At the hybrid DFT (HSE06) level, Ti2VRh (P4/mmm) shows an electronic density of states near the Fermi level (within about 0.2 eV) of 0.649 states/eV per atom, an avg. Fermi velocity vF of 4.592 10⁵ m/s, a G_VRH of 78.89 GPa, a VRH Young's modulus of 207.7 GPa, a second-order elastic constant C11 of 273.3 GPa and a second-order elastic constant C12 of 189.7 GPa. According to DFT-PBEsol, Be2Zn2TeS3 (Pm) (remark: doubtful) has a hole effective mass mh* harmonically averaged over directions of 0.432 m_e. At the DFT-PBEsol level, AcScWO6 (P312) shows a second-order elastic constant C13 of 86.51 GPa, a second-order elastic constant C33 of 150.1 GPa, a second-order elastic constant C44 of 53.37 GPa, a νH of 0.328, a longitudinal wave velocity of the polycrystalline aggregate of 5.258 km/s and a transverse elastic wave velocity in the polycrystal of 2.660 km/s. At the HISS+SOC level, Ti2Se (P63/mmc) shows a mean atomic volume of 17.0 Å³ per atom. In the lab, Ti2Se (Pnnm) shows a volume of 16.46 Å³/atom (diffraction).